Calculated properties

Task: estimate the r2SCAN+D4+SOC result for C10H11NTe (P-1) (at 1 GPa).
Answer: reciprocal of the direction-averaged inverse hole effective mass 2.544 m₀

Task: estimate the r2SCAN+SOC result for RhPt2Cu4Ni (I4/mmm) ((001) in-plane biaxial strain of -0.5%).
Answer: V/N 12.7 Å³ per atom

Experimentally, unstrained CrSi2 (P6422) has a highest zone-centre phonon of 456 cm⁻¹ (single crystal, 295 K, circularly polarised Raman).
Q: What does r2SCAN give for hexagonal CrSi2 (uniaxial strain ∥ [0001]: +0.5%) (remark: without LO-TO splitting)?
A: The highest phonon wavenumber at q = 0 (without LO–TO splitting) is 488 cm-1.

When CS2 (Cmce) at ambient pressure is measured, the highest zone-centre phonon is 1530 cm⁻¹ (ATR infrared).
Q: What does rVV10 give for CS2 (P42/mnm) (at 2 GPa) (remark: without LO-TO splitting)?
A: The highest phonon wavenumber at q = 0 (without LO–TO splitting) is 1479 cm-1.

Experiment gives unstrained Sb4Te3 (R-3m) a volume of 31.50 Å³/atom (293 K, diffraction).
Q: What does SCAN+rVV10 give for Sb4Te3 (R-3m) (+2.4% uniaxial strain along [0001])?
A: The V/N is 31.7 Å³ per atom.

Task: estimate the r2SCAN result for Zr5VC6 (C2/m).
Answer: R at 589 nm 45.44 % and real part of the complex refractive index at 193 nm 1.923

Task: estimate the PBEsol+DMFT result for CuV2O6 (P-1) (-2% uniaxial strain along [001]).
Answer: maximum PM-phase persistent d-shell moment 0.801 μ_B and largest equal-time local magnetic moment of any d shell 0.932 μ_B

When YGe (Cmcm) is measured, a = 4.262, b = 10.694, c = 3.941 Å (powder, diffraction, on the paper's own axes).
Q: What does r2SCAN give for CrB-type YGe?
A: The unit-cell parameter a is 4.285 angstrom, the b lattice parameter is 10.73 angstrom, the lattice constant c is 3.954 angstrom, the D_calc is 5.901 g/cm3, the mean nearest-neighbour (NN) spacing is 2.828 angstrom and the shortest Y nearest-neighbor distance is 2.971 angstrom.

Task: estimate the MACE-MPA-0 (machine-learned potential) result for TaMoFe4 (P-3m1).
Answer: formation enthalpy -0.10 eV/atom

Q: What does BEEF-vdW give for BiInCl6 (R-3)?
A: The compression modulus is 23 GPa.

Task: estimate the HSE06 result for MgAl2GeO6 (R3).
Answer: calculated min. direct gap 6.569 eV

Task: estimate the r2SCAN result for BaAuGa (Pnma).
Answer: V/N 25.9 Å³ per atom

In the lab, MoTe2 (P63/mmc) shows a volume of 24.96 Å³/atom (diffraction).
Q: What does vdW-DF2 give for 2H-MoTe2?
A: The V/N is 30.4 Å³ per atom.

Task: estimate the HSE06 result for NiPd3InSb (P3m1) (remark: doubtful: it includes the strain energy of another functional's geometry).
Answer: formation enthalpy -0.49 eV/atom

Q: What does SOGGA give for Pb4SbAsBr2 (I-4m2)?
A: The G_VRH is 12.71 GPa, the E_VRH is 34.29 GPa, the elastic constant C11 is 93.45 GPa, the elastic constant C12 is 23.88 GPa, the elastic constant C13 is 13.95 GPa and the elastic constant C33 is 59.40 GPa.

Task: estimate the r2SCAN result for In2Sc3Ga2N7 (I4mm).
Answer: reciprocal of the direction-averaged inverse hole effective mass 0.657 m₀